Computed values

PBEsol predicts that ZrHf3N (Pm-3m) has an E_form of -0.77 eV atom⁻¹. PBEsol gives SnBa2F8 (C2/m) a mean electronic dielectric constant ε_∞ of 2.271 and a mean long-wavelength refractive index of 1.507. r2SCAN gives MgCs2I2Cl2 (I4/mmm) (-0.75% strain applied along the [100] axis) a c-axis length of 18.56 Å, a density of 3.905 g/cm³, an average nearest-neighbor distance ⟨d_NN⟩ of 2.987 Å, a shortest bond length from Cl to its first coordination sphere of 2.638 Å, a distance from chlorine to the furthest atom in its first coordination sphere of 2.669 Å and a mean ε_trans of 0.253 %. HSE06 predicts that TiMo2Te6 (C2/m) (remark: doubtful: it includes the strain energy of another functional's geometry) has an E_form of -0.42 eV atom⁻¹. r2SCAN predicts that LaPbO (P4/nmm) has a highest Gamma-point phonon wavenumber of the calculated cell of 490.9 cm⁻¹. PBEsol predicts that IrLi4O4 (C2/m) (remark: not the ground state) has a volume per atom of 11.9 Å3/atom. HSEsol predicts that AlY2Mg (Immm) has a density of states within about 0.4 eV of the Fermi energy of 0.456 states/eV per atom. r2SCAN predicts that Al2NbTi3C2 (P3m1) has an E_form of -0.79 eV atom⁻¹. PET-MAD-S 1.6 (machine-learned potential) predicts that CuPtYLa (Amm2) (remark: without LO-TO splitting) has a highest phonon wavenumber at q = 0 (without LO–TO splitting) of 149 cm⁻¹. optB86b-vdW gives CdAt2 (P42/nmc) a volume per atom of 43.5 Å3/atom. r²SCAN+rVV10 predicts that VTiGe (P4/nmm) has a density of states within about 0.2 eV of the Fermi energy of 0.526 states/eV per atom. PBEsol predicts that VMg2O4 (C2/m) has a volume per atom of 11.3 Å3/atom. LDA predicts that magnesium metasilicate post-perovskite has a volume per atom of 8.0 Å3/atom. As measured, MgSiO3 (Pbca) has a volume of 10.40 Å³/atom (diffraction). HSE06 gives Sn3GeTe4 (R3m) (remark: doubtful) a theoretical VBM–CBM gap of 0.39 eV. PBEsol on HSE06 bands with spin–orbit coupling gives SnGe2Si5 (P-42m) (+1% strain applied along the [001] axis) a one-third of the trace of the hole mobility tensor at 300 K of 1491 cm²/(V s), a μ_p (∥ stress, 300 K) of 1404 cm²/(V s) and a μ_p (⊥ stress, avg., 300 K) of 1534 cm²/(V s). HSE06 predicts that Tl2VF4 (I4/mmm) has a volume per atom of 17.8 Å3/atom.